Calculated properties

## Hf1 O4 Si1 in I4₁md, No. 109
MACE-MPA-0 (machine-learned potential) results
cell volume per atom: 10.3 Å³/atom
expt.: Hf1 O4 Si1 (I41/amd): volume = 10.73 Å³/atom (diffraction)

## Se3 W1 in P4/nmm, No. 129
PET-MAD-S 1.6 (machine-learned potential) results
cell volume per atom: 32.3 Å³/atom

## HfSnO4 in Cmmm, +2.4% uniaxial strain along [100], other dimensions held
PET-OMAD-S (machine-learned potential) results
softest optical mode frequency at q = 0 (negative if unstable): 74.56 1/cm

## Cu8 Ge2 Hf1 Sr1 in Cmmm, No. 65, biaxially strained by -1.6% in the (010) plane
DFT-PBEsol results
remark: doubtful
energy difference ΔE with respect to the unstrained lattice: 5.695 meV atom⁻¹

## Co2Cu3Al2 in R3m, +0.5% biaxial strain in the (0001) plane
EAM (force field) results
cell volume per atom: 13.0 Å³/atom

## Pt1 S2, ultrathin sheet
PW91 results
CBM depth below vacuum: 4.59 eV

## Ge2 Pd1 Pt1 in Pmn2₁, No. 31
MACE-MPA-0 (machine-learned potential) results
K_0: 129 GPa

## Hf2 Nb1 O8 Zr1 in C222, No. 21
DFT-PBEsol results
mean density of states in a window of roughly ±0.4 eV centred on E_F: 0.495 states/eV per atom